Computed values

ordered Si1.5Ge0.5C (space group Pm, monoclinic) | PET-OMat-S (machine-learned potential) | incompressibility: 134 GPa
V2ZrHfTe8 (space group P2/m, monoclinic) | PBE+D3(BJ) | magnetic moment per atom: 0.20 μ_B/atom
CdZnO2 (space group R3m), (11-20) surface, 6.7 Å film | PBE (remark: doubtful: it includes the strain energy of another functional's geometry) | surface energy σ: 0.64 J/m²
ordered Si0.5Ge0.5 (space group P1, triclinic), neutral V_Ge center (site 4 of 4), 32-atom cell, Si-rich | MACE-MPA-0 (machine-learned potential) | formation energy: 2.52 eV
rutile GeO2 (space group P42/mnm) | rigid-ion Morse (force field) | atomic volume: 9.4 A^3/atom [observed: volume 9.20 Å³/atom (diffraction)]
rutile hafnia(001) surface, 4.8 Å film | HSE06@PBE | electron affinity (EA): 1.87 eV [observed: HfO2 (phase not stated): electron affinity 2.5 eV]
ordered Ge0.25Si0.75O2 (space group P2/m, monoclinic), neutral V_Ge center, 48-atom cell, from the pure elements | TPSS (remark: doubtful: it includes the strain energy of another functional's geometry) | formation energy: 10.97 eV
Rh6PbGe (space group P-6m2), neutral Rh vacancy (site 2 of 2), 24-atom cell, from the pure elements | PET-OMat-S (machine-learned potential) | formation energy: 0.70 eV
Cu2OSe (space group P-4m2, tetragonal), neutral O_i center, 32-atom cell, from the pure elements | PBE | formation energy: -0.11 eV
Ag2NaSbS4 (space group I-42m, tetragonal), neutral V_Na center, 32-atom cell | PBE | calculated electronic gap between occupied and empty levels: 0.000 eV
ordered W0.5Mo0.5Se2 (space group Cm, monoclinic), isolated sheet, 1 layer | r²SCAN+D3(BJ) | avg. NN distance rNN: 2.528 Å | thickness d from the bottommost to the topmost atom: 3.326 Å | unit-cell edge length a: 3.304 Å | b-axis length: 5.724 Å
ZrZn4P2As2 (space group P4/mmm, tetragonal), neutral V_As center (4-fold site), 36-atom cell, from the pure elements | PBE (remark: doubtful: it includes the strain energy of another functional's geometry) | formation energy: 2.64 eV
ZrPI (space group P3m1, trigonal) | r²SCAN+rVV10 (remark: without LO-TO splitting) | highest phonon wavenumber at q = 0 (without LO–TO splitting): 318 1/cm
Sb2Se2Te (space group R3m, rhombohedral), isolated sheet, 3 layers | SevenNet-l3i5+D3(BJ) (machine-learned potential) | cleavage energy Ecl: 0.46 J/m²
Li4Al3GaO8 (space group C2) | MACE-MPA-0 (machine-learned potential) | transverse acoustic velocity vT in polycrystalline form: 4.235 km/s | θD from elastic constants: 627.7 K
FeCo4 (space group I4/mmm), (110) surface, 3.5 Å film | PBEsol | magnetic moment per atom: 2.01 μ_B/atom
Al2BaSi2 (space group Pnma, orthorhombic) | WC (remark: doubtful: it includes the strain energy of another functional's geometry) | formation energy from the elements: -0.38 eV/atom
Bi2Th(100) surface (space group P4/nmm, tetragonal), 4.5 Å film | PBEsol | surface energy σ: 0.84 J/m²
BiSbTe3 (space group C2/m), sheet, 1 layer | HSE06 | electron affinity (EA): 4.20 eV
Si5C(100) surface (space group Imm2, orthorhombic), 5.3 Å film | SCAN | calculated bandgap: 0.00 eV
Nb2ScLaO8 (space group I-4, tetragonal) | PBEsol | formation energy from the elements: -3.17 eV/atom
ZrTiSrBaO6 (space group F-43m, cubic), N_O center, 16.7% N | PBEsol | calculated widest DOS gap near the Fermi level EF: 1.158 eV | calculated electronic gap between occupied and empty levels: 0.000 eV
ordered Rb0.5K0.5Cl(110) surface (space group P4/mmm, tetragonal), 19.7 Å film | PBE | VBM depth below vacuum: 6.06 eV
HfTiGeSi3 (space group C2), (100) surface, 6.5 Å film | PBE | workfunction: 4.13 eV